First-principles data

| Crystal | Space group | Case | Theory | Remark | Magnetic moment [μB/atom] | lab value |
|---|---|---|---|---|---|---|
| VSnS4 | Cmmm | at 3 GPa | GGA-PBE | - | 0.18 | - |
| Cr₄CsO₈ | I4/m | - | r²SCAN | - | 0.69 | - |
| cubic strontium cobaltite | - | -2.4% (001) biaxial strain | GGA-PBEsol | - | 0.51 | unstrained SrCoO3 (cubic perovskite, Pm-3m): saturation moment per atom = 0.5 μB |
| NiCoB | Ima2 | - | r²SCAN | - | 0.49 | - |
| SnVS₂Se₂ | - | 2D slab | GGA-PBE | - | 0.12 | - |
| NiPtCo | P3m1 | - | GGA-PBEsol | - | 0.90 | - |
| NiCo₄Fe₅ | P4/mmm | - | GGA-PBEsol | doubtful | 2.12 | NiCo4Fe5 (alloy, Im-3m): saturation moment per atom = 2.126 μB (300 K, VSM saturation at room temperature) |
| YCrO3 | Pnma | +1% biaxial strain in the (100) plane | revTPSS | not the ground state | 0.60 | - |